First-principles data

HSE06+D3 predicts that AlSb (space group F-43m) (remark: of the electrons alone, at long wavelengths) has a refractive index n of 3.13 and a birefringence Δn of 0.000. In experiments on AlSb (F-43m), the refractive index is 3.18.

B3LYP predicts that BaZnF4 (space group Cmc21) (remark: of the electrons alone, at long wavelengths) has a refractive index n of 1.51 and a birefringence Δn of 0.0317. When it is measured, the refractive index is 1.524 (at 530 nm, greatest principal value).

r2SCAN meta-GGA gives LiMgO4V (space group No. 63) (remark: of the electrons alone, at long wavelengths) a refractive index n of 1.84 and a birefringence Δn of 0.0208.

DFT (PBEsol) gives Ba4NaO12Sb3 (space group No. 229) (remark: of the electrons alone, at long wavelengths) a refractive index n of 2.10 and a birefringence Δn of 0.000.

BLYP predicts that GdO3Sc (space group No. 62) (remark: of the electrons alone, at long wavelengths) has a refractive index n of 2.21 and a birefringence Δn of 0.0600. When GdO3Sc (Pnma) is measured, the refractive index is 2.17 (film, ellipsometry at 400 nm).

B3LYP gives BaNd2O5Zn (space group No. 140) (remark: of the electrons alone, at long wavelengths) a refractive index n of 2.03 and a birefringence Δn of 0.0146.

DFT (PBEsol) gives zinc-blende BeTe (with r2SCAN cell and atomic positions) (remark: on the structure from r²SCAN, of the electrons alone, at long wavelengths) a refractive index n of 2.74 and a birefringence Δn of 0.000. In the lab, it shows a refractive index of 2.65 (at 589 nm).

RPBE gives natisite-type GeLi2O5Ti (remark: of the electrons alone, at long wavelengths) a refractive index n of 1.90 and a birefringence Δn of 0.128.

HSE06 hybrid DFT gives T′-CuNd2O4 (space group No. 139) (remark: of the electrons alone, at long wavelengths) a refractive index n of 2.17 and a birefringence Δn of 0.272.

r²SCAN+D3 predicts that wolframite-type MgMoO4 (space group No. 13) (remark: of the electrons alone, at long wavelengths) has a refractive index n of 2.12 and a birefringence Δn of 0.261. In experiments on MgMoO4 (C2/m), the refractive index is 1.82 (powder, at 589 nm, least principal value, grain immersion in white light).

r²SCAN+rVV10 with independent particles and G0W0's gap gives HgIn2Te4 (space group I-42m) (on the r2SCAN+rVV10 structure) (remark: at long wavelengths) a refractive index n of 3.05 and a birefringence Δn of 0.0216.

PBE0 predicts that NaBrO3 (space group P213) (remark: of the electrons alone, at long wavelengths) has a refractive index n of 1.57 and a birefringence Δn of 0.000. Measurements on it find a refractive index of 1.617 (cubic, single crystal, at 579 nm).

r²SCAN0 predicts that cubic Cl2Sr (remark: of the electrons alone, at long wavelengths) has a refractive index n of 1.63 and a birefringence Δn of 0.000. Experimentally, Cl2Sr (Fm-3m) has a refractive index of 1.65 (at 589 nm).

r2SCAN meta-GGA predicts that 1:2 ordered perovskite Ba3MgO9Ta2 (at the r2SCAN+D4 geometry) (remark: of the electrons alone, at long wavelengths) has a refractive index n of 2.06 and a birefringence Δn of 0.0234.

PBEsol+U gives double perovskite Ba2CoO6W (with r2SCAN cell and atomic positions) (remark: on the structure from r²SCAN, of the electrons alone, at long wavelengths) a refractive index n of 2.29 and a birefringence Δn of 0.000.

DFT-LDA predicts that M-fergusonite NbO4Sm (remark: of the electrons alone, at long wavelengths) has a refractive index n of 2.23 and a birefringence Δn of 0.134.

DFT (PBEsol) predicts that Pb4FeSb6S14 (space group P21/c) (remark: of the electrons alone, at long wavelengths) has a refractive index n of 4.52 and a birefringence Δn of 0.917.

PBE+D3 predicts that lithiophilite (LiMnO4P) (remark: D3 may have made this false; of the electrons alone, at long wavelengths) has a refractive index n of 1.82 and a birefringence Δn of 0.0509. In experiments on LiMnO4P (Pnma), the refractive index is 1.669 (lithiophilite, olivine type, at 589 nm, least principal value, natural mineral) and the size of the birefringence is 0.014 (lithiophilite, at 589 nm, approximate maximum birefringence).

PBE+D3 predicts that spinel CdCr2O4 (space group Fd-3m) (remark: of the electrons alone, at long wavelengths) has a refractive index n of 2.48 and a birefringence Δn of 0.000.

r²SCAN+rVV10 with independent particles and r²SCAN+rVV10's gap gives Se3Zr (space group No. 11) (geometry from r2SCAN plus rVV10 nonlocal correlation) (remark: at long wavelengths) a refractive index n of 3.26 and a birefringence Δn of 0.673.

r²SCANh predicts that chalcopyrite CuGaS2 (space group I-42d) (remark: of the electrons alone, at long wavelengths) has a refractive index n of 2.58 and a birefringence Δn of 0.00716. Experimentally, it has a refractive index of 2.67 (chalcopyrite) and a size of the birefringence of 0.0057 (ne < no).

revPBE gives zabuyelite (Li2CO3) (space group C2/c) (remark: of the electrons alone, at long wavelengths) a refractive index n of 1.52 and a birefringence Δn of 0.160. As measured, it has a refractive index of 1.43 (monoclinic, at 589 nm, lower of two listed values).

r2SCAN meta-GGA gives antiferroelectric orthorhombic HfO3Pb (geometry from r2SCAN plus rVV10 nonlocal correlation) (remark: of the electrons alone, at long wavelengths) a refractive index n of 2.36 and a birefringence Δn of 0.0398.

HSE06+D3 gives Li2SO4·H2O (space group P21) (remark: of the electrons alone, at long wavelengths) a refractive index n of 1.47 and a birefringence Δn of 0.0325. In experiments on it, the refractive index is 1.4838 (single crystal, at 667.8 nm, greatest principal value, 298 K) and the size of the birefringence is 0.024 (single crystal, at 1064 nm).

HSE06 hybrid DFT predicts that CsCl-type BrTl (space group No. 221) (geometry from r2SCAN plus rVV10 nonlocal correlation) (remark: on the structure from r²SCAN+rVV10, of the electrons alone, at long wavelengths) has a refractive index n of 2.35 and a birefringence Δn of 0.000. As measured, it has a refractive index of 2.338 (at 9980 nm, 318 K).

BLYP predicts that hexagonal perovskite Ba5Nb4O15 (remark: of the electrons alone, at long wavelengths) has a refractive index n of 2.20 and a birefringence Δn of 0.146.

HSEsol predicts that trirutile O6Ta2Zn (remark: of the electrons alone, at long wavelengths) has a refractive index n of 2.17 and a birefringence Δn of 0.0779.

HSE06 hybrid DFT predicts that sanbornite (BaO5Si2) (remark: of the electrons alone, at long wavelengths) has a refractive index n of 1.59 and a birefringence Δn of 0.0254. Measurements on it find a refractive index of 1.617 (sanbornite (β, orthorhombic), at 589 nm, single value for biaxial crystal).

r²SCAN with independent particles and HSE06's gap, at 589 nm gives Bi4Ge3O12 (space group I-43d) (on the r2SCAN structure) a refractive index n of 2.06 and a birefringence Δn of 0.000. In experiments on it, the refractive index is 2.15 (mean index).

PBE+D3 predicts that CdCl2-type I2Ni (remark: of the electrons alone, at long wavelengths) has a refractive index n of 3.64 and a birefringence Δn of 0.146.

B3LYP gives tetragonal KN3 (remark: of the electrons alone, at long wavelengths) a refractive index n of 1.54 and a birefringence Δn of 0.213. Experiment gives it a size of the birefringence of 0.14 (at 589 nm, approximate value).

PBE+D3 gives wurtzite ZnO (space group P63mc) (remark: of the electrons alone, at long wavelengths) a refractive index n of 2.27 and a birefringence Δn of 0.0133. Measurements on it find a refractive index of 2 (visible) and a size of the birefringence of 0.016 (zincite, at 589 nm, uniaxial positive).